Q: What does SCAN give for ordered MoAs₀.₂₅P₁.₇₅ (P3m1, trigonal) (remark: doubtful: it includes the strain energy of another functional's geometry)?
A: The energy of mixing ΔE_mix (reference states: MoAs₂ and MoP₂, both in space group P6̄m2) is 8.743 meV per atom.

Task: estimate the SevenNet-0 (machine-learned potential) result for rutile vanadium dioxide (P4₂/mnm, tetragonal) (+1.5% biaxial strain in the (110) plane).
Answer: frequency of the lowest Γ-point optical mode (negative values denote imaginary frequencies) -138.8 cm^-1

Q: What does r2SCAN give for VRuGe (P6̄m2, hexagonal) (on the lattice of NbRuGe)?
A: The DOS within ~0.2 eV of E_F is 0.748 states/eV per atom, the average v_F is 3.893 10⁵ m/s, the isotropically averaged Drude plasma energy is 4.689 eV, the in-plane Drude plasma frequency is 4.077 eV, the free-carrier plasma energy in the c direction is 5.721 eV and the orientation-averaged ρλ product is 10.07 10⁻¹⁶ Ω m².

Q: What does optB88-vdW give for HfZrTa₂Si₂ (Cm, monoclinic) (remark: doubtful: it includes the strain energy of another functional's geometry)?
A: The formation enthalpy is -0.58 eV atom⁻¹.

Q: What does PBEsol give for lithium sulfide (Pnma, orthorhombic) (-0.5% biaxial strain in the (100) plane)?
A: The energy relative to the unstrained structure is 0.235 meV per atom and the average in-plane normal stress (+ tensile, − compressive) is -0.541 GPa.

Q: What does rVV10 give for Au₄S₄I₃Br (P1, triclinic) (remark: doubtful: it relaxed to a cell whose proportions differ from the given one's by over 8%)?
A: The hole effective mass (harmonic mean over directions) is 1.200 m0, the G_Hill is 12.27 GPa, the Young's modulus (Voigt–Reuss–Hill average) is 31.76 GPa, the highest Γ-point phonon frequency of the simulation cell is 368.1 cm^-1, the energy of mixing ΔE_mix (reference states: AuSBr and AuSI, both in space group P1̄) is 0.548 meV per atom and the Poisson's ratio (Voigt–Reuss–Hill average) is 0.294.

Q: What does PBEsol give for CaLaPdAg (F-43m)?
A: The Debye temperature Θ_D from the average sound velocity is 206.8 K.

Measurements on unstrained SnO2 (P42/mnm) find a volume of 11.91 Å³/atom (diffraction).
Task: estimate the rigid-ion Morse (force field) result for α-PbO2-type tin dioxide (+1.6% biaxial strain in the (001) plane).
Answer: mean atomic volume 12.1 A^3/atom

Q: What does PBEsol+U give for NiZrF₆ (Fm3̄m, cubic)?
A: The largest local spin magnetic moment μ_spin is 1.819 μB.

Task: estimate the r2SCAN result for LiPbSb (F4̄3m, cubic).
Answer: mean atomic volume 31.8 A^3/atom

As measured, CaO (Fm-3m) has a smallest direct gap of 7.08 eV (assigned to Γ though others put the least direct gap at X, at an unstated temperature).
Task: estimate the HSE06 result for CaO (F-43m).
Answer: calculated E_g^dir 5.181 eV

Task: estimate the HSE06 result for Hf₆N₂O (P3̄1m, trigonal).
Answer: calculated band gap E_g 0.00 eV